Calculated properties

crystal; space group; system; measured; functional; volume [Å³/atom]
cubic AcAs; Fm-3m; -; -; r2SCAN+rVV10; 33.0
tetragonal Ni3P; I-4; -; volume = 10.98 Å³/atom (diffraction); r2SCAN meta-GGA; 10.6
tetragonal ZnP2; P43212; -; -; r2SCAN meta-GGA; 17.5
rhombohedral LuZrS2; R-3m; -; -; r2SCAN meta-GGA; 18.6
RbNa3Mg4F12; Cmcm; -; -; r2SCAN meta-GGA; 11.9
tetragonal MgIr2B2; P4/nmm; -; -; r2SCAN meta-GGA; 12.2
cubic NiGaGe; F-43m; -; -; DFT (PBEsol); 14.8
rhombohedral LuAlF6; R-3; -; -; r2SCAN meta-GGA; 14.1
hexagonal MoNiP; P-62m; -; volume = 12.24 Å³/atom (diffraction); r2SCAN meta-GGA; 12.1
monoclinic BaPbP2S6; Pc; -; -; r2SCAN meta-GGA; 25.4
Li2BaTa2O7; I4/mmm; -; -; r2SCAN meta-GGA; 12.0
rhombohedral YThSbP; R3m; -; -; r2SCAN meta-GGA; 27.4
monoclinic MoO3; C2; -; MoO3 (Pnma): volume = 12.68 Å³/atom (293 K, diffraction); r2SCAN+rVV10; 13.6
orthorhombic Ca2SiO4; P212121; ISPIN = 1; Ca2SiO4 (P21/c): volume = 12.33 Å³/atom (diffraction); r2SCAN meta-GGA; 12.5
monoclinic LiSCN; C2/m; -; -; r2SCAN+rVV10; 16.0
trigonal Li2TeCl6; P-31m; -; -; r2SCAN+rVV10; 23.0